Computed values

TaCr8 (I4/mmm); PBEsol; average volume per atom 11.9 Å³/atom
TlMgSbBr6 (P-31c); SCAN+rVV10; average volume per atom 33.7 Å³/atom
YbMn2Ge2 (I4/mmm), biaxial ε∥ = -1.6%, (001) plane; r2SCAN (remark: not the ground state); average volume per atom 18.3 Å³/atom; vs experimental value: unstrained YbMn2Ge2 (I4/mmm): volume 17.89 Å³/atom (diffraction)
Co3Al4 (I4/mmm), biaxial ε∥ = +1.5%, (001) plane; SevenNet-0 (machine-learned potential); average volume per atom 12.9 Å³/atom
ZrTi7N4 (Amm2); PET-OMat-S (machine-learned potential); average volume per atom 12.9 Å³/atom
Pb2HfTiO6 (P4/mmm); PBEsol; average volume per atom 13.0 Å³/atom
KFeSe2 (C2/c), biaxial ε∥ = +1.5%, (001) plane; r2SCAN; average volume per atom 28.7 Å³/atom
GaAl3SbAs3 (P3m1); MS1; average volume per atom 24.8 Å³/atom
K2ZnGeSe4 (P4/nbm); SevenNet-0 (machine-learned potential); average volume per atom 27.7 Å³/atom
C6H12N2O8 (P-1); HSE06+D3; average volume per atom 8.8 Å³/atom; vs experimental value: volume 8.99 Å³/atom (120 K, diffraction)
MoPdS4 (P21/c); SevenNet-0 (machine-learned potential); average volume per atom 17.2 Å³/atom
LaRuSi2 (Cmcm); r2SCAN; average volume per atom 19.2 Å³/atom
2H-SiC (P63mc), started as wurtzite; LDA; average volume per atom 10.2 Å³/atom; vs experimental value: volume 10.34 Å³/atom (diffraction)
ZnGa3 (P4/mmm); r2SCAN; average volume per atom 16.9 Å³/atom
Ti3Ru (Fm-3m), at a pressure of 7.5 GPa; AM05; average volume per atom 14.3 Å³/atom
LaIrAg (Imma); PBEsol; average volume per atom 19.8 Å³/atom